First-principles data

DFT-HSE06 gives Al7GaN4P4 in Pm (remark: doubtful: the step to a band edge, which was taken from another method's bands, may not hold here) a computed direct band gap of 0.429 eV.
DFT-PBE predicts that AsBrCaMg in Pmm2 (at 1 gigapascals) has a volume of 31.9 Å³/atom.
PET-OMat-S (machine-learned potential) predicts that P2RuZn in R3m has a min. optical phonon freq. at Γ (imag. as negative) of 52.19 cm^-1.
DFT (LDA) predicts that B2BaO7Sc2 in R32 has an E_f of -3.37 eV per atom.
MACE-MPA-0 (machine-learned potential) gives B1 BrNa a volume of 27.6 Å³/atom. Experiment gives it a volume of 26.64 Å³/atom (diffraction).
DFT-PBEsol gives AuPd in R-3m ((0001) in-plane biaxial strain of -0.5%) a min. optical phonon freq. at Γ (imag. as negative) of 83.56 cm^-1.
DFT-PBEsol gives Mn2PtNi5 in Pmmm (+1% uniaxial strain along [100]) a magnetization M of 1.16 Bohr magnetons per atom.
DFT-PBEsol predicts that N2NbV in Pmm2 (uniaxial strain ε = -1.5% along [100]) has a distance from niobium to the furthest atom in its first coordination sphere of 2.242 Å and a strain averaged over the two transverse directions of 0.321 %.
revTPSS predicts that Bi3Ga2SbTl2 in Pm has a density of states within about 0.2 eV of the Fermi energy of 0.480 states/eV per atom.
DFT-PBEsol predicts that Ag2InSn in Cmmm has an average Fermi velocity of 11.27 10⁵ m/s.
rev-vdW-DF2 gives InI3 in P21/c (+1.5% biaxial strain in the (001) plane) a strain energy per atom of 0.684 meV/atom and an average in-plane stress (tensile positive) of 0.168 GPa.
MACE-MPA-0+D3(BJ) (machine-learned potential) predicts that N3Sc2Y in C2/m has an E_f of -1.99 eV per atom.
PET-OMAD-S (machine-learned potential) predicts that BaBi4Pd4Sr in C2/m has a bulk modulus K of 61 GPa.
DFT-PBE predicts that AlInN2 in R-3m (uniaxial strain ε = +1.5% along [0001]) has a strain energy per atom of 3.125 meV/atom and a σ (uniaxial, tension positive) of 6.161 GPa.
DFT (LDA) gives Ti3Pt in Pm-3n (+3% uniaxial strain along [111], other dimensions held) a density of states within about 0.2 eV of the Fermi energy of 1.290 states/eV per atom.
DFT-r2SCAN gives BiIn2Ni6Sb in Pmm2 ((100) in-plane biaxial strain of +1%) a density of states within about 0.2 eV of the Fermi energy of 0.562 states/eV per atom, a strain energy per atom of 1.815 meV/atom and an average in-plane stress (tensile positive) of 1.784 GPa.
DFT-PBEsol gives AlGaIn2S6 in R3 (R3 ordering, 88% unlike pairs) a volume of 19.6 Å³/atom.
DFT-PBE predicts that AlO3Y in I4/mcm has a volume of 10.3 Å³/atom. In experiments on AlO3Y (P63/mmc), the volume is 12.34 Å³/atom (diffraction).
DFT-PBEsol predicts that GaIn3N6Sc2 in Cm ((100) in-plane biaxial strain of -3%) has a distance from indium to the furthest atom in its first coordination sphere of 2.623 Å and a strain along the (100) plane normal of 3.519 %.
r2SCAN+D3(BJ) gives Bi2K3Na3 in P-6m2 a volume of 37.0 Å³/atom.
MACE-MPA-0 (machine-learned potential) predicts that Ir4SiGe in P-6m2 has an elastic modulus C11 of 351.8 GPa, an elastic modulus C12 of 447.8 GPa, an elastic modulus C13 of 235.6 GPa, an elastic modulus C33 of 391.6 GPa and an elastic modulus C44 of 54.33 GPa.
DFT-PBE predicts that Mg4O5Zn in I4/m has an effective mass of electrons of 0.32 m0.
DFT-r2SCAN predicts that Hf3MoN4 in Imm2 has an E_f of -1.55 eV per atom.
DFT-r2SCAN predicts that AgMo3 in Cmmm has a density of states within about 0.2 eV of the Fermi energy of 0.636 states/eV per atom and an average Fermi velocity of 5.898 10⁵ m/s.
DFT-PBE predicts that cubic NV has a calculated density of 6.169 g/cm³, an average nearest-neighbor distance of 2.060 Å, an a-axis length of 4.120 Å and an average of the 6 shortest interatomic distances from the V site of 2.060 Å. Measurements on it find a density of 6.04 g/cm³ (cubic) and a = 4.128 Å (NaCl type).
DFT-PBEsol gives ZrHf3O8 in P2/m an E_f of -3.60 eV per atom.
PBE+D4 predicts that Cd2STe in P3m1 ((0001) in-plane biaxial strain of +1.5%) (remark: without LO-TO splitting) has a top zone-centre optical mode of 252 cm^-1.
rigid-ion Morse (force field) predicts that GeO4Si in Cmmm (uniaxial strain ε = +1% along [100]) has a volume of 8.9 Å³/atom.
DFT-PBE gives BHfIr6Zr in P4mm an E_f of -0.75 eV per atom.
MACE-MPA-0 (machine-learned potential) gives PbMg3Se2Te2 in Cm a min. optical phonon freq. at Γ (imag. as negative) of 25.69 cm^-1.
DFT-PBEsol gives CoNiPt2 in P3m1 ((0001) in-plane biaxial strain of +3%) a magnetization M of 0.83 Bohr magnetons per atom.
HSE06@PBE predicts that 10H-SZn in P6_3mc has a computed direct band gap of 3.416 eV. When SZn (zinc blende, F-43m) is measured, the band gap is 3.68 eV (direct, bulk).